beta-nickel diarsenide, (010) surface plane, 8.6 Å film; PBE; calculated band gap E_g 0.00 eV; vs experiment: bulk NiAs2 (β, rammelsbergite, marcasite type, Pnnm): band gap 0.05 eV (ceramic, thermal gap, approximate, from data at 400-500 K, resistivity vs temperature)
zinc-blende scandium(III) nitride; WC; calculated band gap E_g 2.37 eV; vs experiment: ScN (Fm-3m): band gap 0.9 eV
Al2Ga3N6Sc in Cm; PBEsol0; calculated band gap E_g 4.70 eV
Br2Cl2Ti in C2; HSE06; calculated band gap E_g 2.89 eV
Tl2CdSnTe4 in I-42m; PBE0@PBE; calculated band gap E_g 1.54 eV
germanium(II) telluride (GeTe) in P6_3/mmc, (10-10) surface plane, 14.7 Å film; PBE; calculated band gap E_g 0.00 eV; vs experiment: bulk GeTe (amorphous): optical gap 0.7 eV (298 K, Tauc extrapolation, optical absorption)
B2CS in R3m; HSE06@PBE; calculated band gap E_g 1.85 eV
chromium(III) tantalate (CrTaO4) in I-4m2; r2SCAN; calculated band gap E_g 1.09 eV; vs experiment: CrTaO4 (alloy, P42/mnm): band gap 2.82 eV (UV-vis diffuse reflectance)
ClGaTe in Pnnm; PBE+D3(BJ); calculated band gap E_g 2.13 eV
Cu in Fm-3m, (110) surface, 19.3 Å film; PBE; calculated band gap E_g 0.00 eV; vs experiment: bulk Cu (Fm-3m): band gap 0 eV (a metal, no gap)
GeN4Si2 in P2_1/m, (010) surface plane, 7.4 Å film; PBEsol; calculated band gap E_g 1.00 eV
hexagonal ferrous telluride, (10-10) surface plane, 14.3 Å film; LDA; calculated band gap E_g 0.00 eV
CdPb3S4 in R-3m, (11-20) surface plane, 8.2 Å film; PBEsol; calculated band gap E_g 1.45 eV
TaNb3Mo2 in P-3m1; PBEsol; calculated band gap E_g 0.00 eV
potassium trichlorocadmate (KCdCl3) in Pnma; HSE06; calculated band gap E_g 4.96 eV
aluminium arsenide (AlAs), (110) slab, about 10 Å thick, with Sb for the outermost As; rSCAN; calculated band gap E_g 0.53 eV
GaMn3 in P6_3/mmc, (0001) surface plane, 6.1 Å film; LDA; calculated band gap E_g 0.00 eV; vs experiment: bulk GaMn3 (tetragonal DO22, I4/mmm): band gap 0 eV (a metal, no gap)
CdO in Fm-3m, (001) surface, 9.4 Å film; AM05; calculated band gap E_g 0.00 eV; vs experiment: bulk CdO (rocksalt, Fm-3m): band gap 0.84 eV (300 K, indirect)
Mg3OS3Zn in Amm2; LDA (VWN); calculated band gap E_g 2.08 eV
copper monoxide (CuO) in P4_2/mmc, (101) surface plane, 5.1 Å film; WC; calculated band gap E_g 0.00 eV
AlGa3Mg2O8 in R-3m; PBEsol+D3(BJ); calculated band gap E_g 3.57 eV
Si2GeSn in R3m, (11-20) surface, 4.1 Å film, hydrogen-capped; HSE06; calculated band gap E_g 2.77 eV
ilmenite NaSbO3 in R-3; HSE06+D3(BJ); calculated band gap E_g 4.65 eV; vs experiment: band gap 3.6 eV (ilmenite)
GaBP2 in R3m; HSE06@PBE; calculated band gap E_g 1.18 eV
F2I2KY in R3m, atomically thin sheet, 1 layer; PBE+D3(BJ); calculated band gap E_g 0.00 eV
Al3AsSb2 in Imm2, (010) surface, 19.0 Å film; PBE0@PBE; calculated band gap E_g 1.75 eV
Al3Ir in P6_3/mmc, (11-20) surface plane, 4.3 Å film; LDA; calculated band gap E_g 0.00 eV
ordered InTe0.5Se0.5 in P3m1, atomically thin sheet, 1 layer; HSE06@PBE; calculated band gap E_g 1.79 eV
HfZrSi2, (100) film, about 11 Å thick (on the ordered crystal's own axes), with Ta for the outermost Zr; rSCAN; calculated band gap E_g 0.00 eV
Al2As3Ga6In4Sb9 in Cm; PBE0; calculated band gap E_g 1.22 eV
Al4GeO8 in C2/m, (001) surface plane, 22.7 Å film; PBE0@PBE; calculated band gap E_g 4.68 eV
lanthanum yttriate (LaYO3) in P-3m1, (11-20) surface plane, 3.8 Å film; HSE06@PBE; calculated band gap E_g 4.26 eV